DFT results

Ag2CdSnS4 (I-42m) by DFT-HSE06 → calculated minimum direct band gap 1.30 eV, calculated band gap with SOC 1.29 eV
ordered CdTe₀.₂Se₀.₈ (P3m1, #156) by DFT-HSE06 → calculated minimum direct band gap 0.86 eV, calculated band gap with SOC 0.57 eV; vs expt.: CdTe0.2Se0.8 (alloy, P63mc): band gap 1.56 eV (film, optical absorption), band gap 1.56 eV (film, optical absorption)
In(TeO3)F (P21/c) by HSE06+D3 → calculated minimum direct band gap 5.00 eV, calculated band gap with SOC 4.83 eV, D_calc 6.02 g/cm³, energy above the convex hull of competing phases -11 meV/atom
Sc₄TaNb₃P₈O₄₈S₄ (P1, #1) by r²SCANh → calculated minimum direct band gap 3.99 eV, calculated band gap with SOC 3.98 eV, D_calc 3.01 g/cm³, energy above the convex hull of competing phases 28 meV/atom
CuNd₂CsSe₄ (Cmcm, #63) by DFT-HSE06 (remark: 4f levels left out) → calculated minimum direct band gap 1.74 eV, calculated band gap with SOC 1.62 eV
rhombohedral AlBiO₃ by DFT-HSE06 → calculated minimum direct band gap 4.22 eV, calculated band gap with SOC 3.82 eV, D_calc 8.49 g/cm³, energy above the convex hull of competing phases 70 meV/atom; vs expt.: density 8.201 g/cm³ (perovskite, from unit-cell volume)
Zn₃Ba₂As₂O₂ (I4/mmm, #139) by DFT-HSE06 → calculated minimum direct band gap 1.11 eV, D_calc 6.24 g/cm³, energy above the convex hull of competing phases 10 meV/atom
LiGeON (Pca2₁, #29) by DFT-HSE06 → calculated minimum direct band gap 5.12 eV, calculated band gap with SOC 5.12 eV
Bi2(SeO3)2(SeO4) (C2/c) by DFT-HSE06 → calculated minimum direct band gap 5.20 eV, calculated band gap with SOC 4.51 eV, D_calc 5.78 g/cm³, energy above the convex hull of competing phases -22 meV/atom
RuSi₂ (Cmce, #64) by DFT-HSE06 → calculated minimum direct band gap 1.14 eV, calculated band gap with SOC 1.12 eV
Cd₂HgMgSe₄ (I-42m, #121) by DFT-HSE06 → calculated minimum direct band gap 1.55 eV, D_calc 5.59 g/cm³, energy above the convex hull of competing phases 6 meV/atom
InBiO₄ (P2/c, #13) by DFT-HSE06 → calculated minimum direct band gap 1.11 eV, calculated band gap with SOC 1.15 eV
Ti₂PbO₆ (C2/m, #12) by DFT-HSE06 → calculated minimum direct band gap 2.58 eV
Zn₂SiTe₄ (I-4, #82) by DFT-HSE06 → calculated minimum direct band gap 1.80 eV, calculated band gap with SOC 1.32 eV
BiLuO₄ (P4/nbm, #125) by r²SCANh → calculated minimum direct band gap 2.03 eV, D_calc 9.90 g/cm³, energy above the convex hull of competing phases -11 meV/atom
Zn₂HgSe₂S (Cmc2₁, #36) by DFT-HSE06 → calculated minimum direct band gap 1.72 eV
half-Heusler NiTmSb by DFT-HSE06 (remark: 4f levels left out) → calculated minimum direct band gap 1.55 eV, calculated band gap with SOC 0.39 eV; vs expt.: band gap 0.26 eV (polycrystal, 97% dense, Arrhenius fit of the intrinsic resistivity above 750 K)
pseudobrookite-type TiGa₂O₅ by DFT-HSE06 → calculated minimum direct band gap 4.72 eV
Cs2Sn2O3 (Pnma) by DFT-HSE06 → calculated minimum direct band gap 3.45 eV
Cd₅OS₄ (I-4, #82) by HSE06+D3 → calculated minimum direct band gap 1.79 eV, calculated band gap with SOC 1.77 eV, D_calc 5.23 g/cm³, energy above the convex hull of competing phases 37 meV/atom
HfO2 (Pbcn) by DFT-HSE06 → calculated minimum direct band gap 6.45 eV, D_calc 9.49 g/cm³, energy above the convex hull of competing phases 22 meV/atom; vs expt.: HfO2 (monoclinic, P21/c): smallest direct gap 5.61 eV (powder, 300 K, diffuse reflectance); HfO2 (phase not stated): density 10.01 g/cm³
Ta₃LuO₉ (P2₁/m, #11) by DFT-HSE06 → calculated minimum direct band gap 5.14 eV, calculated band gap with SOC 4.92 eV, D_calc 9.02 g/cm³, energy above the convex hull of competing phases 6 meV/atom
Ba₃Bi₂P₄O₁₆ (C2/c, #15) by DFT-HSE06 → calculated minimum direct band gap 5.60 eV, calculated band gap with SOC 4.83 eV, D_calc 5.35 g/cm³, energy above the convex hull of competing phases -13 meV/atom
ZrPbO₄ (Cmmm, #65) by DFT-HSE06 → calculated minimum direct band gap 2.49 eV, calculated band gap with SOC 2.53 eV